Computed values

## Pb2ZrTiO6 [P4mm], -1.2% biaxial strain in the (001) plane
GLLB-SC results
remark: doubtful
average electron effective mass: 1.09 m_0

## aluminum diboride [P6/mmm], -4.5% biaxial strain in the (0001) plane
MACE-MPA-0 (machine-learned potential) results
volume: 8.0 Å³ per atom

## TaWMo2Se8 [P-6m2]
PBE+D3(BJ) results
formation energy: -0.67 eV atom⁻¹

## ordered Ba0.5Sr0.5TiO3 [Amm2]
DFT-PBEsol results
remark: doubtful
orientationally averaged effective hole mass (harmonic average): 1.141 m_0

## α-CsSnI3 [Pm-3m]
DFT-PBE results
theoretical Eg: 0.51 eV

## cobalt aluminide [R-3m], -0.75% uniaxial strain along [11-20]
DFT-PBEsol results
unit-cell parameter c: 11.52 Å
ρ_calc: 5.987 g cm⁻³
average nearest-neighbor distance: 2.461 Å
d_min(Al–first shell): 2.461 Å
distance from aluminum to the furthest atom in its first coordination sphere: 2.684 Å
average Poisson strain: 0.242 %
observed: unstrained Co0.4989Al0.4989 (alloy, B2, Pm-3m): density 6000 kg/m³ (polycrystal)

## Mg2SSe [P4/mmm], -0.75% uniaxial strain along [110]
DFT-PBE results
average electron effective mass: 0.31 m_0

## pyrochlore Lu2Zr2O7 [Fd-3m]
DFT-r2SCAN results
remark: doubtful
orientationally averaged effective hole mass (harmonic average): 1.243 m_0

## VSnS4 [Cmmm], at 1 GPa
DFT-PBEsol results
distance from sulfur to the furthest atom in its first coordination sphere: 2.872 Å
relative volume change: -1.114 %

## lead hafnate [I4/m], +3% biaxial strain in the (001) plane
DFT-PBEsol results
volume: 17.4 Å³ per atom
observed: unstrained PbHfO3 (Pbam): volume 14.10 Å³/atom (100 K, diffraction)

## rutile HfO2 [P42/mnm]
DFT-PBEsol results
ρ_calc: 9.286 g cm⁻³
average nearest-neighbor distance: 2.087 Å
cell parameter a: 4.839 Å
unit-cell parameter c: 3.215 Å
⟨d⟩ from the Hf site to its 6 NNs: 2.089 Å
observed: HfO2 (phase not stated): density 10.2 g/cm³

## breithauptite (nickel antimonide)
DFT-PBE results
volume: 17.7 Å³ per atom
observed: volume 17.28 Å³/atom (diffraction)

## CSi3 [P3m1], +1% uniaxial strain along [0001], other dimensions held
PET-OMAD-S (machine-learned potential) results
lowest optical-branch frequency at the BZ center (negative for an imaginary mode): 173.2 1/cm

## NaCl-type tin antimonide
PW91 results
volume: 29.4 Å³ per atom
observed: volume 28.79 Å³/atom (diffraction)

## Ni2PtCuAl2 [P-4m2], at 5 GPa
DFT-PBEsol results
relative volume change: -3.401 %

## Ge2SeTe [P3m1]
DFT-HSE06 results
theoretical Eg: 0.60 eV

## rutile germanium oxide
DFT-HSE06 results
theoretical Eg: 3.65 eV
observed: band gap 4.6 eV (rutile)

## RbAgCoO2 [Cccm]
PBE+U results
formation energy: -0.97 eV atom⁻¹

## Cd6S2SeTe3 [Cm]
PET-MAD-S 1.6 (machine-learned potential) results
remark: without LO-TO splitting
ω_max(Γ): 264 1/cm

## InGa2P3 [P3m1]
PET-OMat-S (machine-learned potential) results
C44: 35.80 GPa
ν (Hill average): 0.256
HV (empirical estimate): 6.021 GPa
polycrystalline longitudinal sound velocity: 5.357 km/s
polycrystalline transverse sound velocity: 3.069 km/s
Debye temperature from elastic constants: 358.5 K

## Mn5NiSnGe [Amm2], -0.5% uniaxial strain along [001]
DFT-PBE results
volume: 12.9 Å³ per atom

## wurtzite cadmium telluride
DFT-PBEsol results
polycrystalline shear modulus in the Voigt-Reuss-Hill approximation: 13.81 GPa
Young's modulus (Voigt–Reuss–Hill average): 37.31 GPa
C11: 61.06 GPa
C12: 35.02 GPa
C13: 28.24 GPa
C33: 71.35 GPa
observed: CdTe (F-43m): shear modulus 14.2 GPa, Young's modulus 38.4 GPa

## Ni3Sb [P63/mmc], +1.5% biaxial strain in the (0001) plane
DFT (LDA) results
near-Fermi-level density of states (DOS, window half-width ≈ 0.2 eV): 0.864 states/eV per atom
E(ε) − E(0): 5.366 meV per atom
direction-averaged in-plane stress σip (positive for tension): 3.985 GPa

## BaFe2PbO6 [P4/mmm]
DFT-PBEsol results
net magnetic moment μ: 0.73 μ_B/atom

## rock-salt rubidium iodide
DFT-r2SCAN results
volume: 50.7 Å³ per atom
observed: volume 49.21 Å³/atom (diffraction)

## MgH4O2Cl2 [C2/m], +3.38% shear strain between [001] and [010]
DFT-PBE results
E(ε) − E(0): 0.192 meV per atom
shear stress component: 0.140 GPa

## K4AgAuBi2 [C2/m], +0.5% biaxial strain in the (100) plane
DFT-r2SCAN results
theoretical direct band gap: 1.425 eV

## Pd3Nb2S8 [Pbam]
BLYP results
remark: doubtful: it includes the strain energy of another functional's geometry
formation energy: -0.65 eV atom⁻¹

## ordered Al0.75Ga0.25N [Pm-3m], at 12 GPa
HSE06@PBE results
theoretical Eg: 3.57 eV
observed: Al0.75Ga0.25N (alloy, wurtzite, P63mc): band gap 5.25 eV (film, 300 K, deep-UV photoluminescence)

## rock-salt tantalum monocarbide
DFT-PBEsol results
volume: 10.9 Å³ per atom
observed: volume 11.04 Å³/atom (diffraction)

## InNbS4 [Cmmm], at 8 GPa
DFT-PBE results
volume: 20.8 Å³ per atom

## ordered Hf0.5Zr0.5Se2, freestanding sheet
DFT-r2SCAN results
theoretical Eg: 0.84 eV